Calculated properties

When chalcopyrite magnesium silicon diphosphide is calculated with DFT-PBE, the calculated E_g (direct) is 1.37 eV. In the lab, it shows a band gap of 2.34 eV (chalcopyrite, UV-vis-NIR transmittance).
We ran r²SCANh on hexagonal tantalum disilicide and found that its unit cell dimension a is 4.766 Å and its length of lattice vector c is 6.553 Å. In the lab, it shows a = 4.773, c = 6.552 Å (CrSi2 type).
We ran MS2 on La2ZrS5 (space group Pnma) and found that its calculated energy band gap is 1.39 eV.
When cubic tricobalt tetraoxide is calculated with HSE06+D3 (remark: D3 may have made this false), the unit cell dimension a is 8.008 Å. Experimentally, Co3O4 (Fd-3m) has a = 8.09 Å (H1_1 (spinel type), diffraction).
When hcp elemental cadmium is calculated with LAK, the longitudinal velocity of sound is 2.50 km s⁻¹, the v_T is 1.43 km s⁻¹ and the Θ_D is 144 K. Measurements on it find a longitudinal speed of sound of 2.78 km/s (bulk (plate) velocity), a transverse speed of sound of 1500 m/s, or 1.5 km/s (from measured elastic properties) and a Debye temperature of 168 K (calorimetric, fitted to heat capacity curve).
When alpha-trisodium hexafluoroaluminate is calculated with MACE-MPA-0 (a learned potential that was trained on PBE), at its own relaxed structure and not DFT's, the cell volume per atom is 12.3 Å^3/atom. When it is measured, the volume is 11.72 Å³/atom (diffraction).
We ran DD-r²SCANH with spin-orbit coupling on beta-K2SO4-type dibarium silicate (on the r2SCAN structure) and found that its calculated energy band gap is 7.96 eV.
We ran HSE06+D3 on cubic strontium difluoride (space group Fm-3m, cubic) and found that its calculated energy band gap is 9.13 eV.